First-principles data

Formula & Symmetry & System & Functional & Remark & Result & experiment \\
\hline
rhombohedral Ir3Cu3Al2 & R-3m & - & DFT (PBE) & - & theoretical density 12.27 g cm⁻³; mean NN distance 2.543 Å; a-axis length 4.330 Å; lattice constant c 20.54 Å; mean radius of the first coordination shell around the iridium site 2.760 Å & - \\
rhombohedral Hg2PF & R3m & at 1.5 GPa & DFT (PBEsol) & - & calculated E_gap 0.0 eV & - \\
HgZnTe2 & P3m1 & -0.75% biaxial strain in the (0001) plane & Stillinger-Weber (force field) & - & V/N 31 Å³ per atom & - \\
wurtzite ZnTe & P63mc & - & r2SCAN meta-GGA & - & V/N 29 Å³ per atom & volume = 27.59 Å³/atom (diffraction) \\
bcc Sn & Im-3m & - & r2SCAN meta-GGA & - & V/N 27 Å³ per atom & Sn (I41/amd): volume = 27.06 Å³/atom (298 K, diffraction) \\
trigonal HfO2 & P-3m1 & - & LDA (VWN) & - & calculated minimum vertical band gap 4.746 eV & HfO2 (monoclinic, P21/c): smallest direct gap = 5.61 eV (powder, 300 K, diffuse reflectance) \\
PdFe3 & Fm-3m & - & DFT (PBEsol) & - & lowest zone-centre optic mode frequency (negative when imaginary) 204.8 1/cm & - \\
triclinic SnGeSeS3 & P1 & ε_[001] = -1.5%, uniaxial & SevenNet-0 (machine-learned potential) & - & V/N 29 Å³ per atom & - \\
rhombohedral GeTiN2 & R-3m & - & DFT (PBE) & - & V/N 11 Å³ per atom & - \\
cubic AgAu2Bi & F-43m & - & DFT (PBE) & - & N(E) within ~0.2 eV of EF 0.402 states/eV per atom; Fermi velocity averaged over the Fermi surface 9.986 10⁵ m/s & - \\
cubic SrHfO3 & - & - & r2SCAN0 & - & calculated minimum vertical band gap 6.829 eV & SrHfO3 (Pnma): band gap = 6.1 eV (film, spectroscopic ellipsometry) \\
orthorhombic Sb2S3 & Pnma & ε_[010] = -0.75%, uniaxial & PBE+D3(BJ) & - & a-axis length 11.20 Å; lattice parameter b 3.817 Å; lattice constant c 10.96 Å; theoretical density 4.815 g cm⁻³; mean NN distance 2.542 Å; shortest S–neighbor distance in the first coordination shell 2.503 Å & Sb2S3 (Pnma): a = 11.292, b = 3.828, c = 11.205 Å (128 K, diffraction, on the paper's own axes); unstrained Sb2S3 (stibnite, Pnma): density = 4.63 g/cm³ (calculated from X-ray cell) \\
TiSn3S5Se3 & P3m1 & +1.2% uniaxial strain along [1-100] & PBE+D3(BJ) & doubtful: the cells may differ in a second way, such as a distortion that only some of them made, so their differences needn't come from the stated change & mean NN distance 2.569 Å & - \\
trigonal WMoS2Se2 & P3m1 & - & PBE+D3(BJ) & - & a-axis length 3.214 Å; lattice constant c 12.44 Å; theoretical density 7.489 g cm⁻³; mean NN distance 2.448 Å & - \\
AlSbP2I2 & P2/m & - & DFT (PBE) & - & N(E) within ~0.2 eV of EF 0.468 states/eV per atom & - \\
trigonal NbWSSe3 & P3m1 & (0001) in-plane biaxial strain of -2% & PBE+D3(BJ) & - & V/N 19 Å³ per atom & - \\
ZnS & R3m & +3% shear strain between [11-20] and [0001] & DFT (PBE) & - & electron band mass 0.17 m0 & unstrained ZnS (phase not stated): electron mass = 0.28 m_e (at Γ) \\
tetragonal ZnGeO2 & P4mm & same cell size and shape as SnGeO2 & r2SCAN+rVV10 & - & calculated minimum vertical band gap 2.200 eV & - \\
trigonal Mo3ReS6Se2 & P3m1 & (0001) in-plane biaxial strain of +4.5% & GFN1-xTB (tight binding) & doubtful: it relaxed to a cell whose proportions differ from the given one's by over 8% & N(E) within ~0.4 eV of EF 0.255 states/eV per atom; E(ε) − E(0) 38.35 meV atom⁻¹; mean in-plane normal stress in the tension-positive convention 7.054 GPa & - \\
MoSeTe & P-6m2 & - & rev-vdW-DF2 & - & a-axis length 3.415 Å; lattice constant c 13.54 Å; theoretical density 7.345 g cm⁻³; mean NN distance 2.638 Å; shortest Te–neighbor distance in the first coordination shell 2.712 Å; distance from tellurium to the furthest atom in its first coordination sphere 2.712 Å & - \\
rhombohedral GaAl4As4Sb & R3m & - & DFT (PBEsol) & - & a-axis length 4.075 Å; lattice constant c 49.94 Å; theoretical density 4.155 g cm⁻³; mean NN distance 2.471 Å & - \\
AlZr2NbO8 & I-4 & - & DFT (PBEsol) & doubtful & directionally averaged hole effective mass (harmonic mean) 1.955 m0 & - \\
orthorhombic Pt3ZnO6 & Cmmm & [100] axis strained by +1.5%, remaining dimensions unchanged & r2SCAN meta-GGA & doubtful & directionally averaged hole effective mass (harmonic mean) 0.901 m0 & - \\
monoclinic In5AlP6 & Cm & - & SevenNet-0 (machine-learned potential) & - & compression modulus 59 GPa & - \\